Calculated properties

Calculations on a (0 0 1)-oriented RbSb surface [No. 19] (19.1 Å film) with optB86b-vdW yield a VBM depth below vacuum of 2.38 eV.
With DFT (LDA), we obtain for the neutral Mg_{In} defect in InMg2N [No. 166] (28-atom cell, from the pure elements) (remark: doubtful: it includes the strain energy of another functional's geometry) a formation energy E_f of 0.16 eV.
Calculations on the (10-11) surface of BaGa2Ge2 [P-3m1] (6.7 Å film) with DFT-r2SCAN (remark: doubtful) yield a vacuum work function of 3.27 eV.
Calculations on the neutral V_{Cu} defect in AuCuF5 [No. 15] (28-atom cell) with DFT-HSE06 yield a theoretical HOMO-LUMO gap of 1.470 eV, a cell spin magnetic moment of 1 μB and a largest local spin magnetic moment μ_spin of 0.841 μB.
With DFT-PBEsol, we obtain for N3Sc4Zn [No. 194] a C33 of 246.4 GPa, a C44 of 33.95 GPa and a VRH Poisson's ratio of 0.291.
Calculations on a neutral Al vacancy in a sheet of CuAlTe2 (36-atom cell) with DFT-PBEsol (remark: doubtful) yield a vacuum work function of 4.70 eV.
Calculations on a (1 0 0)-oriented BiCa2OSbSr2 surface [No. 107] (9.5 Å film) with vdW-DF3-opt2 (remark: doubtful: it includes the strain energy of another functional's geometry) yield a surface energy γ of 0.96 J m-2.
Calculations on the Sb_{Te} defect (site 4 of 4) in TaTe8V3 [No. 187] (1 in 24) with rVV10 yield a ΔE_sub of 0.79 eV.
Calculations on a (11-20)-oriented AlAs2Ga surface [No. 164] (11.2 Å film) with SCAN+rVV10 yield an average DOS within approximately ±0.2 eV of the Fermi level of 0.283 states/eV per atom.
With MS0, we obtain for CaO6SrZr2 [No. 31] (remark: doubtful) a harmonic mean of the directional hole effective masses of 3.533 m_e.
With HISS, we obtain for a (0 0 1)-oriented CoO3Te surface [No. 62] (10.5 Å film) (remark: not the ground state) a VBM depth below vacuum of 7.07 eV.
With DFT-PBEsol, we obtain for PPd4 [No. 88] a C33 of 272.3 GPa, a C44 of 51.84 GPa, a VRH Poisson's ratio of 0.387, a longitudinal wave speed c_L in a polycrystal of 4.838 km/s, an isotropic aggregate V_S of 2.078 km/s and a Debye temperature from elastic constants of 287.0 K. Measurements on PPd4 (amorphous) find a Poisson's ratio of 0.416, a longitudinal speed of sound of 4.3 km/s (ultrasonic) and a transverse speed of sound of 1.63 km/s (ultrasonic).
Calculations on S4Se2Sn2Ta [No. 8] with rVV10 yield an a-axis length of 20.13 Å, a lattice constant b of 3.684 Å, a unit-cell edge length c of 5.925 Å, a volumetric mass density of 5.327 g/cm3, a mean nearest-neighbour (NN) spacing of 2.565 Å and a lattice parameter β (conventional cell) of 91.41 °.
With rSCAN, we obtain for hexagonal antiperovskite Ba3NNa a theoretical band gap of 0.00 eV. As measured, it has a band gap of 0 eV (metallic, no gap).
Calculations on RuPd3Ge4 [Pm] with vdW-DF-cx yield a heat of formation of -0.37 eV/atom.
Calculations on Cd substituting for Sc (site 3 of 3) in Sc3In3Al2N8 [C2] (1 in 6) with AK13 yield a theoretical largest energy gap near the Fermi level of 2.119 eV and a theoretical HOMO-LUMO gap of 0.000 eV.